DFT results

| formula | space group | system | functional | remark | highest optical phonon frequency at Γ [cm⁻¹] | lab value |
|---|---|---|---|---|---|---|
| trigonal BAlP2 | No. 156 | - | DFT (PBEsol) | without LO-TO splitting | 695 | - |
| orthorhombic PdIrSi2 | No. 25 | - | DFT (PBEsol) | without LO-TO splitting | 372 | - |
| orthorhombic W3TaSe8 | No. 25 | - | GFN1-xTB (tight binding) | without LO-TO splitting | 304 | - |
| rhombohedral CdSiN2 | No. 160 | at the lattice parameters of ZnSiN2 | DFT (PBE) | without LO-TO splitting | 1192 | - |
| monoclinic RuSb4 | No. 14 | - | DFT (PBE) | without LO-TO splitting | 191 | - |
| Pb2SSe | C2/m | - | SevenNet-l3i5 (machine-learned potential) | without LO-TO splitting | 192 | - |
| S | P3221 | +0.75% biaxial strain in the (0001) plane | rev-vdW-DF2 | without LO-TO splitting | 478 | unstrained S (Fddd): highest zone-centre phonon 476.8 cm⁻¹ (vibrational spectroscopy below 20 K) |
| HgZnS2 | P3m1 | at 3 GPa | MACE-MPA-0 (machine-learned potential) | without LO-TO splitting | 325 | - |